Computed values

Calculations on hexagonal TaWIr6 (P-6m2) with PET-OMat-S (machine-learned potential) yield a formation enthalpy of -0.54 eV/atom. With r²SCAN+rVV10, we obtain for W2Mo2Se5Te3 (P3m1) a lattice parameter a of 3.389 Å, a lattice parameter c of 27.07 Å, a calculated density of 8.247 g/cm³ and a mean nearest-neighbor separation of 2.583 Å. With PBEsol, we obtain for Ti4Pt3NiGe4 (R3m) a formation enthalpy of -0.84 eV/atom. With r2SCAN, we obtain for tetragonal InBiV2O8 (I-4m2) a mean high-frequency relative permittivity of 5.093, an orientationally averaged refractive index in the long-wavelength limit of 2.257 and a double refraction (n_e − n_o) of 0.223. With r2SCAN, we obtain for anti-NiAs-type NbN (at 2.5 GPa) a c13 of 171.9 GPa, a c33 of 684.6 GPa, a c44 of 217.0 GPa, a Hill-averaged Poisson ratio of 0.238, a longitudinal acoustic velocity (polycrystalline average) of 8.709 km/s and a transverse wave speed c_T in a polycrystalline solid of 5.103 km/s. When NbN (hexagonal epsilon-NbN, P63/mmc) at ambient pressure is measured, the Poisson's ratio is 0.272 (ceramic, 300 K, ultrasonic interferometry), the longitudinal speed of sound is 8.77 km/s (ceramic, 300 K, ultrasonic interferometry) and the transverse speed of sound is 4.91 km/s (ceramic, 300 K, ultrasonic interferometry). With DD-RSH-CAM, we obtain for orthorhombic SrCdO2 (Pnma) (on the lattice of SrZnO2) a calculated E_g of 3.28 eV. With LDA, we obtain for Pd2In3 (P-3m1) (-1.2% uniaxial strain along [0001]) a D(E) averaged from about 0.2 eV below to about 0.2 eV above E_F of 0.310 states/eV per atom. Calculations on PbCdSn2Se4 (Pmmm) (+2.25% shear strain between [100] and [010]) with r2SCAN yield a calculated E_g of 0.00 eV. Calculations on rhombohedral H4SnNCl3 (R3) (at 1.5 GPa) with HSE06+D3 yield a calculated E_g of 2.01 eV. Calculations on orthorhombic Ti2TaGe2Si4 (C222) with MACE-MPA-0 (machine-learned potential) yield a Voigt–Reuss–Hill shear modulus of 119.2 GPa, a Young's modulus (Voigt–Reuss–Hill average) of 291.7 GPa, a Hill-averaged Poisson ratio of 0.224, a longitudinal acoustic velocity (polycrystalline average) of 7.071 km/s, a transverse wave speed c_T in a polycrystalline solid of 4.218 km/s and a Debye temperature from elastic constants of 567.2 K. Calculations on SnSi4Ge2C (Cm) (-3% biaxial strain in the (001) plane) with r2SCAN (remark: doubtful) yield an energy relative to the unstrained structure of 16.00 meV/atom. With Stillinger-Weber (force field), we obtain for rhombohedral CdZn4SeTe4 (R3m) a V/N of 28.2 Å3/atom.